Simulation summary

Compound; Space group; Theory; Mean atomic volume [Å^3/atom]; measured
Nb₃Cl₈; P3̄m1, #164; r2SCAN+rVV10; 21.9; -
Gd₃BiO₇; Cmcm, #63; r2SCAN; 14.3; -
BaSi₂S₅; Fd3̄m, #227; r2SCAN+rVV10; 24.9; -
orthorhombic LiMnO₂; -; r2SCAN+U; 9.2; volume 9.26 Å³/atom (diffraction)
Cs₂CoSiO₄; Cmc2₁, #36; r2SCAN+U; 18.6; volume 18.46 Å³/atom (diffraction)
1T-CoTe₂; -; r2SCAN+rVV10; 22.5; CoTe2 (Pnnm): volume 21.60 Å³/atom (diffraction)
Ce2Zr2O7; Fd-3m; r2SCAN+U; 14.1; -
Ba3AlO5; I4/mcm; r2SCAN; 16.9; -
TbRe2SiC; Cmcm; r2SCAN; 15.5; -
Gd3AuO6; P-1; r2SCAN; 14.1; volume 14.15 Å³/atom (diffraction)
La2NiO4; P42/ncm; r2SCAN+U; 13.7; volume 13.51 Å³/atom (diffraction)
Rb₂NaRhF₆; Fm3̄m, #225; r2SCAN; 15.2; volume 15.31 Å³/atom (diffraction)